Simulation summary

crystal, space group, case, measured, method, remark, result
orthorhombic NbNiSi(001) surface, #62, no spin, -, r2SCAN+rVV10, -, work function 4.21 eV
La31Ti, Pm-3m, -, -, DFT-r2SCAN, -, formation energy 0.02 eV per atom
cubic ordered Hf0.875Ti0.125SnF6, #225, -, -, r2SCAN0, -, volume 21.0 Å³ per atom
rhombohedral Pr2NiIr3(01-12) surface, #166, no spin, -, DFT-r2SCAN, -, work function 3.38 eV
orthorhombic Na2LiAlP2, #72, -, -, DD-r2SCANH, -, excess of the least direct gap over the band gap by DD-r2SCANH 0.36 eV
orthorhombic DyNi4Al(110) surface, #65, -, -, "learned potential, on a structure that it relaxed and DFT didn't", -, "adsorption energy of H by a learned potential, on a structure that it relaxed and DFT didn't -0.90 eV"
orthorhombic ScZr2N3(010) surface, #71, -, -, r2SCAN+rVV10, -, work function 2.00 eV
monoclinic NaMnCl4(11-3) surface, #15, -, -, r2SCAN+rVV10, -, surface energy 0.24 J/m²
cubic Cu3AsTe4, #215, -, -, DFT-r2SCAN, -, volume 26.5 Å³ per atom
monoclinic La2(CN2)3, #12, -, -, a fit to the RPA's screening (on r2SCAN's bands), -, inverse range of the screening 1.32 Å⁻¹
rhombohedral ordered LiTa0.125Nb0.875O3, #146, -, -, "the study of doping limits (r2SCAN, against HSE06's band edges)", -, n-type doping limit below the conduction-band bottom 0.49 eV; p-type doping limit above the valence-band top 2.21 eV
tetragonal LiTi7Al24(001) surface, #123, -, -, DFT-r2SCAN, -, surface energy 1.73 J/m²
tetragonal Ca7Sb3O2, #139, -, -, DFT-r2SCAN, -, density 3.89 g/cm³; energy above competing phases 54 meV/atom; cohesive energy 4.17 eV/atom; states at Fermi level 0.30 per eV per atom
triclinic Cs2GeO2, #2, -, -, r2SCAN+rVV10, -, magnetic moment 0.00 μB per atom
tetragonal TiVC(101) surface, #122, -, -, DFT-r2SCAN, -, surface energy 2.72 J/m²
rhombohedral Ba3Au2, #148, -, -, DFT-r2SCAN, -, formation energy -0.66 eV per atom
Ti2ZnN, Cmcm, interstitial F, -, DFT-r2SCAN, -, binding energy of one added F atom 3.00 eV; volume that one added F atom takes up 7.1 Å³; change of the cell's net moment with one F atom added 0.00 μB
CuAu-I ordered InGaAs2, P-4m2, -, -, DFT-r2SCAN, -, density 5.44 g/cm³; energy above competing phases 24 meV/atom; cohesive energy 3.13 eV/atom
tetragonal CaTiO3, I4/mcm, (310) surface, -, r2SCAN+rVV10, -, surface energy 1.50 J/m²
α-LiMgP(211) surface, -, -, -, DFT-r2SCAN, -, surface energy 1.05 J/m²
monoclinic Li2PbO3, #15, -, -, DFT-r2SCAN, no self-trapped carrier was found, electron self-trapping energy 0.00 eV; self-trapping energy of an electron on a metal or metalloid 0.00 eV
monoclinic Sr8Ca15ZnSb16, #8, -, -, "r2SCAN, harmonic", -, "lowest optical phonon at Γ (negative if imaginary) by r2SCAN 40 cm⁻¹; highest phonon at Γ without the LO shift by r2SCAN 219 cm⁻¹; most imaginary phonon (negative, or 0 if there is none) by r2SCAN 0 cm⁻¹; top of the phonon spectrum by r2SCAN 221 cm⁻¹; mean phonon frequency by r2SCAN 120 cm⁻¹; ratio of the lowest phonon gap's upper edge to its lower (1 if there is no gap) by r2SCAN 1"
tetragonal ordered Hf0.2Zr0.8N, #87, beryllium in an interstitial position, -, DFT-r2SCAN, with one N atom pushed out of its site, volume that one added Be atom takes up 15.9 Å³
trigonal Ti2SnO6, #162, -, -, "the study of doping limits (r2SCAN, against HSE06's band edges)", -, n-type doping limit below the conduction-band bottom -0.39 eV; p-type doping limit above the valence-band top 1.64 eV
orthorhombic HgZn2Te3, #36, -, -, r2SCAN+rVV10, -, formation energy -0.40 eV per atom
orthorhombic V2SiO5, #70, -, -, r2SCAN+U, -, density 3.88 g/cm³; energy above competing phases -11 meV/atom
monoclinic Sr2RuTaO6(11-1) surface, #12, -, -, DFT-r2SCAN, -, surface energy 1.34 J/m²
LaAl11, I41/amd, (100) surface, -, DFT-r2SCAN, -, work function 3.65 eV
Sc2O3, R-3, -, Sc2O3 (Ia-3): band gap 5.9 eV (single crystal), DFT-HSE06, -, computed band gap 6.09 eV
AgCd2AlSe4, I-42m, -, -, G0W0 with spin-orbit coupling, -, computed band gap 2.01 eV
D8m Mo5Si3, -, -, -, DFT-r2SCAN, -, magnetic moment 0.00 μB per atom
monoclinic SrP2, #14, -, band gap 1.3 eV (UV-vis spectroscopy), G0W0 with spin-orbit coupling, -, computed band gap 1.73 eV